Crystal; Symmetry; Case; Method; Remark; Result; experiment
GaBNP; P3m1; -; rev-vdW-DF2; -; "lattice constant a 2.594 Å; lattice constant c 9.145 Å; density 3.912 g/cm³; mean distance to the nearest neighbour 2.046 Å; shortest distance from P to its first shell of neighbours 2.594 Å; longest distance from P to its first shell of neighbours 2.765 Å"; -
YTaO4; P-4m2; -; WC; doubtful: it includes the strain energy of another functional's geometry; formation energy -3.1 eV per atom; YTaO4 (M' monoclinic, P2/c): formation enthalpy = -2067 kJ/mol (powder, 298 K, oxide melt solution calorimetry with literature oxide enthalpies)
Ca2PdVO5; P-1; -; PBE+U; -; formation energy -2.4 eV per atom; -
wurtzite InN; P63mc; -4.5% biaxial strain in the (10-10) plane, other dimensions held; PBE+D3(BJ); -; "energy relative to the unstrained cell 64.36 meV/atom; mean in-plane stress, positive in tension -15.66 GPa"; -